La2PdPtBi2 (I-42d); DFT-HSE06; theoretical energy gap: 0.37 eV
Zr3Rh2IrBi3 (Imm2); DFT-HSE06; theoretical energy gap: 1.49 eV
KHgScO3 (P-1); DFT-HSE06; theoretical energy gap: 3.78 eV
Cs3AgAu2Sb2 (C2/m); DFT-HSE06; theoretical energy gap: 1.59 eV
NiMn2FeO6 (R3); DFT-r2SCAN; theoretical energy gap: 0.58 eV
ZnFeVO4 (Imma); r²SCAN+U; theoretical energy gap: 0.69 eV
Li3Y2As2P (R-3m); DFT-HSE06; theoretical energy gap: 0.09 eV
FeReO4 (P-1); DFT-r2SCAN; theoretical energy gap: 0.67 eV
barium dioxide (Cmcm); DFT-HSE06; theoretical energy gap: 4.24 eV
Lu3Zn2P3S2 (R-3m); DFT-HSE06; theoretical energy gap: 0.70 eV
thorium nitride fluoride (R-3m); DFT-HSE06; theoretical energy gap: 3.27 eV [experimental value: band gap = 3.0 eV (approximate experimental value)]
ReAlSi (P4/mmm); DFT-r2SCAN; theoretical energy gap: 0.00 eV
KZn4P3 (R-3m); HSEsol; theoretical energy gap: 1.08 eV
KInSe2 (R-3m); DD-r²SCANH with spin-orbit coupling; theoretical energy gap: 2.53 eV [experimental value: KInSe2 (C2/c): band gap = 2.71 eV (film, UV/visible spectroscopy)]
LiCaAg2P2 (P-3m1); DFT-r2SCAN; theoretical energy gap: 0.00 eV
liberite (lithium beryllium silicate); DFT-HSE06; theoretical energy gap: 8.04 eV